First-principles data

| Crystal | Space group | Case | Method | Result | lab value |
|---|---|---|---|---|---|
| Ga$_{6}$Se$_{5}$S$_{4}$ | Pmmn | - | an independent-particle absorption spectrum (r2SCAN, shifted to HSE06's gap) | calculated absorption onset relative to the band gap 0.49 eV; birefringence Δn at 589 nm 0.082; RI at 589 nm 2.58 | - |
| gallium selenide | Pnnm | - | an independent-particle absorption spectrum (r2SCAN, shifted to HSE06's gap) | calculated absorption onset relative to the band gap 0.47 eV; birefringence Δn at 589 nm 1.272; RI at 589 nm 3.88 | GaSe (phase not stated): size of the birefringence 0.373 (single crystal, negative uniaxial), refractive index 3 (at 514 nm) |
| Sr$_{2}$La$_{2}$TaNbV$_{2}$O$_{12}$ | Pc | gap: own, wavelength: 589, thickness: 30 | r2SCAN+U | calculated absorption onset relative to the band gap 0.26 eV; calculated Kane energy at the minimum direct band gap 0.00 eV; RI at 589 nm 2.10; birefringence Δn at 589 nm 0.323 | - |
| Be2Si5H10 | P-1 | - | an independent-particle absorption spectrum (r2SCAN, shifted to HSE06's gap) | calculated absorption onset relative to the band gap 0.34 eV; birefringence Δn at 589 nm 0.485; RI at 589 nm 2.00 | - |
| PbBi$_{2}$MgTi$_{2}$O$_{9}$ | P3c1 | gap: HSE06, wavelength: 450, thickness: 500 | an independent-particle absorption spectrum (r2SCAN, shifted to HSE06's gap) | calculated absorption onset relative to the band gap 0.01 eV; RI at 450 nm 2.56; birefringence Δn at 450 nm 0.149 | - |
| aluminum antimonate | P2/c | - | an independent-particle absorption spectrum (r2SCAN, shifted to G0W0's gap) | calculated absorption onset relative to the band gap 0.09 eV; birefringence Δn at 589 nm 0.041; RI at 589 nm 1.85 | - |
| Sr$_{4}$Sn$_{2}$Se$_{9}$ | Pbam | - | an independent-particle absorption spectrum (r2SCAN+rVV10, shifted to HSE06's gap) | calculated absorption onset relative to the band gap 0.29 eV; birefringence Δn at 589 nm 0.636; RI at 589 nm 3.16 | - |
| ZnSn$_{3}$O$_{4}$ | Fm$\bar{3}$m | - | an independent-particle absorption spectrum (r2SCAN, shifted to HSE06's gap) | calculated absorption onset relative to the band gap 0.74 eV; birefringence Δn at 589 nm 0.000; RI at 589 nm 2.79 | - |
| lanthanum(III) tungstate | P$\bar{4}$2$_{1}$m | gap: HSE06, wavelength: 589, thickness: 500 | an independent-particle absorption spectrum (r2SCAN, shifted to HSE06's gap) | calculated absorption onset relative to the band gap 0.20 eV; RI at 589 nm 1.82; birefringence Δn at 589 nm 0.024 | - |
| Be$_{2}$GeSiN$_{4}$ | I$\bar{4}$ | - | an independent-particle absorption spectrum (r2SCAN, shifted to HSE06's gap) | calculated absorption onset relative to the band gap 1.12 eV; birefringence Δn at 589 nm 0.000; RI at 589 nm 2.14 | - |
| orthorhombic gallium(III) selenide | - | - | an independent-particle absorption spectrum (r2SCAN, shifted to HSE06's gap) | calculated absorption onset relative to the band gap 0.45 eV; birefringence Δn at 589 nm 0.119; RI at 589 nm 2.95 | Ga2Se3 (F-43m): refractive index 2.7 (Wemple-DiDomenico fit to the index from reflectance below the gap) |
| GaAsHCl | P3m1 | - | an independent-particle absorption spectrum (r2SCAN, shifted to HSE06's gap) | calculated absorption onset relative to the band gap 0.00 eV; birefringence Δn at 589 nm 0.699; RI at 589 nm 2.57 | - |